DFT results

Crystal; Space group; System; lab value; Functional; Remark; Result
orthorhombic TaNbO₅; #31; +2.4% (001) biaxial strain; -; DFT (PBE); -; "energy relative to the unstrained cell 11.14 meV/atom; mean in-plane stress, positive in tension 5.201 GPa"
wurtzite HgSe; -; -; HgSe (sphalerite, F-43m): density = 8.25 g/cm³; DFT (PBEsol); -; "density 7.991 g/cm³; mean distance to the nearest neighbour 2.660 Å; lattice constant a 4.346 Å; lattice constant c 7.105 Å; mean distance from the Hg site to its 4 nearest neighbours 2.662 Å"
tetragonal PtHg₂; #123; uniaxial [110] strain of +1.5%; -; PET-MAD-S 1.6 (machine-learned potential); without LO-TO splitting; top optical phonon 163 cm⁻¹
tetragonal Si₂CGe; #115; uniaxial [110] strain of -1%; -; DFT (r2SCAN); -; "lattice constant a 3.470 Å; lattice constant c 9.968 Å; density 3.897 g/cm³; mean distance to the nearest neighbour 2.105 Å; shortest distance from Ge to its first shell of neighbours 2.286 Å; longest distance from Ge to its first shell of neighbours 2.300 Å"
ScTaO4; P-4m2; -; -; DFT (PBE); -; hole mass (harmonic mean over directions) 1.179 m_e
rhombohedral LiFeC₂O₆; #155; uniaxial [0001] strain of +0.75%; -; DFT (PBE); -; volume 10.1 Å³ per atom
HfTiSiGeTe₈; -; 2D sheet; -; revPBE; doubtful: it includes the strain energy of another functional's geometry; energy of formation -0.43 eV per atom
Ga3AlN4; Cm; +1% biaxial strain in the (001) plane; -; DFT (PBE); -; "energy relative to the unstrained cell 2.152 meV/atom; mean in-plane stress, positive in tension 3.068 GPa"
trigonal Sn₃N₄; #159; -; Sn3N4 (γ, spinel, Fd-3m): bulk modulus = 149 GPa (equation of state); DFT (PBE); -; bulk modulus 110 GPa
monoclinic Ag₃Cu₃Sn₂; #6; uniaxial [100] strain of +2%; -; DFT (PBE); doubtful: the k-mesh, or the interpolation on it, may be too coarse; density of states within about 0.2 eV of the Fermi level 0.268 states/eV per atom
Pb2Si2Ge3C; Fmm2; -; -; PET-OMat-S (machine-learned potential); without LO-TO splitting; top optical phonon 767 cm⁻¹
tetragonal Mn₄AuZn₃; #123; ε = +1% along [100], all other strain components zero; -; DFT (PBEsol); -; calculated band gap 0.00 eV
orthorhombic AlBN₂; #51; -; -; rVV10; -; energy of formation -0.89 eV per atom
K2TaNbO6; P4mm; +2% biaxial strain in the (001) plane, other dimensions held; -; DFT (r2SCAN); -; "energy relative to the unstrained cell 14.44 meV/atom; mean in-plane stress, positive in tension 9.081 GPa"
orthorhombic Pb₄Zr₂Sb₂O₁₃; #44; at 6 GPa; -; DFT (PBE); doubtful; hole mass (harmonic mean over directions) 0.882 m_e
orthorhombic ordered Si₀.₂₅Ge₀.₇₅O₂; #71; at 1.5 GPa; -; DFT (PBEsol); -; hole mass (harmonic mean over directions) 1.265 m_e
monoclinic In₄N₂PSb; #8; +1% (001) biaxial strain; -; DFT (r2SCAN); -; "density of states within about 0.2 eV of the Fermi level 0.183 states/eV per atom; energy relative to the unstrained cell 1.374 meV/atom; mean in-plane stress, positive in tension 0.915 GPa"
hexagonal Pr₃Co₁₁B₄; #191; -; a = 5.14, c = 9.763 Å (diffraction); DFT (PBE); -; "lattice constant a 5.153 Å; lattice constant c 9.717 Å"
WC; P63mc; -; -; SCAN; -; density of states within about 0.2 eV of the Fermi level 0.224 states/eV per atom
Mo4S5Se3; Pm; Pm order with 50% unlike pairs; -; rVV10; doubtful: it includes the strain energy of another functional's geometry; energy of formation -0.79 eV per atom
monoclinic Bi₂S₃; #12; -; Bi2S3 (bismuthinite, Pnma): formation enthalpy = -143.1 kJ/mol, or -0.2966 eV/atom; DFT (PBE); doubtful: it includes the strain energy of another functional's geometry; energy of formation -0.31 eV per atom
tetragonal CuPt; #123; at 6 GPa; -; CHGNet 0.3.0 (machine-learned potential); -; volume 13.5 Å³ per atom
PtSe2; -; sheet, -0.5% uniaxial strain in its plane, at right angles to a shortest lattice vector; -; DFT (PBEsol); -; "hole mass (harmonic mean over directions) 3.351 m_e; energy relative to the unstrained cell 0.193 meV/atom; uniaxial stress, positive in tension -0.302 N/m"
orthorhombic Ti₂NbN₃; #71; uniaxial [100] strain of -1.5%; -; PET-OMat-S (machine-learned potential); -; volume 10.0 Å³ per atom